{"compound": "Li₂H₂SeO₅", "space_group": "P2₁, monoclinic", "system": "uniaxial ε_[001] = -2.4%, ε_⊥ = 0", "method": "GGA-PBEsol", "calculated minimum direct energy gap [eV]": 4.190}
{"compound": "NbPO5", "space_group": "C2/c", "method": "r²SCAN", "mean bond length between the Nb site and its 6 nearest neighbours [Å]": 1.974}
{"compound": "ordered Si₀.₅Ge₂.₅N₄", "space_group": "I4̄, tetragonal", "system": "(001) biaxial strain, ε = +1.5%", "method": "LAK", "calculated band gap E_g [eV]": 2.8}
{"compound": "InSc₃O₆", "space_group": "Cm, monoclinic", "system": "(010) biaxial strain, ε = +2.4%", "method": "PET-MAD-S 1.6 (machine-learned potential)", "mean atomic volume [Å³ per atom]": 13}
{"compound": "half-Heusler TaFeSb", "space_group": "F-43m", "system": "+0.5% biaxial strain in the (001) plane", "method": "GLLB-SC", "hole effective mass m_h* harmonically averaged over directions [m₀]": 1.014}
{"compound": "TiSnS₄", "space_group": "P3m1, trigonal", "system": "under 1.5 GPa", "method": "GLLB-SC", "conduction-band effective mass [m₀]": 0.73}
{"compound": "α-MnTe", "space_group": "P63/mmc", "system": "-2% biaxial strain in the (0001) plane", "method": "GGA-PBE", "strain perpendicular to the (0001) plane [%]": 1.720}
{"compound": "Al₂ScInN₄", "space_group": "I4̄m2, tetragonal", "method": "PET-MAD-S 1.6+D3(BJ) (machine-learned potential)", "remark": "without LO-TO splitting", "top zone-centre optical mode [1/cm]": 665}
{"compound": "TiSiC₂", "space_group": "P6₃mc, hexagonal", "method": "PET-OMAD-S (machine-learned potential)", "remark": "without LO-TO splitting", "top zone-centre optical mode [1/cm]": 784}
{"compound": "Ni2GaAs", "space_group": "Pmc21", "method": "GGA-PBEsol", "calculated band gap E_g [eV]": 0.0}
{"compound": "MgZn₅S₆", "space_group": "R3, rhombohedral", "method": "MACE-MPA-0 (machine-learned potential)", "mean atomic volume [Å³ per atom]": 21}
{"compound": "Hf₂NbTiO₈", "space_group": "P4̄2m, tetragonal", "method": "GGA-PBEsol", "remark": "doubtful", "spin polarization near the Fermi level [%]": 54.59}
{"compound": "PbSrTi₂O₆", "space_group": "P4mm, tetragonal", "method": "GGA-PBE", "remark": "doubtful", "hole effective mass m_h* harmonically averaged over directions [m₀]": 1.562}
{"compound": "Na₂ZnV₃O₈", "space_group": "R3̄m, rhombohedral", "method": "r²SCAN", "magnetization M [μB/atom]": 0.2}
{"compound": "Mn5Si3-type Y₅Si₃", "system": "-1.5% strain applied along the [0001] axis", "method": "r²SCAN", "mean density of states in a window of roughly ±0.4 eV centred on E_F [states/eV per atom]": 0.562, "strain energy [meV atom⁻¹]": 1.991, "longitudinal stress in uniaxial tension (+) or compression (−) [GPa]": -1.773}
{"compound": "Pb₂ZrSnO₆", "space_group": "Amm2, orthorhombic", "system": "(100) biaxial strain, ε = -1.5%", "method": "GGA-PBE", "hole effective mass m_h* harmonically averaged over directions [m₀]": 0.558}
{"compound": "KLaZr₂O₆", "space_group": "I4̄2m, tetragonal", "method": "PBEsol+D3(BJ)", "remark": "without LO-TO splitting", "top zone-centre optical mode [1/cm]": 797}
{"compound": "willemite-II trisilicon tetranitride", "space_group": "I4̄3d, cubic", "system": "(001) biaxial strain, ε = +1%", "method": "PET-OMAD-S+D3(BJ) (machine-learned potential)", "strain energy [meV atom⁻¹]": 2.096, "⟨σ_∥⟩ (tension positive) [GPa]": 3.614}
{"compound": "CdZnIn₄O₈", "space_group": "F4̄3m, cubic", "method": "SevenNet-0 (machine-learned potential)", "compression modulus [GPa]": 131}
{"compound": "ordered SnS₀.₂₅Se₀.₇₅", "space_group": "Pm, monoclinic", "system": "under 6 GPa", "method": "rev-vdW-DF2", "mean atomic volume [Å³ per atom]": 23}
{"compound": "cubic BZO", "system": "(111) biaxial strain, ε = +2%", "method": "HSE", "calculated minimum direct energy gap [eV]": 4.593, "lab value": "unstrained BaZrO3 (cubic perovskite, Pm-3m): smallest direct gap 4.86 eV (UV-visible transmittance)"}
{"compound": "Cd₂Zn₃SeTe₄", "space_group": "R3m, rhombohedral", "system": "-2.4% strain applied along the [11̄00] axis", "method": "GGA-PBEsol", "conduction-band effective mass [m₀]": 0.07}
{"compound": "rutile-type calcium dibromide", "method": "GLLB-SC", "hole effective mass m_h* harmonically averaged over directions [m₀]": 1.885}
{"compound": "KLaHf₂O₆", "space_group": "P4/mmm, tetragonal", "method": "r²SCAN", "remark": "doubtful", "conduction-band effective mass [m₀]": 1.15}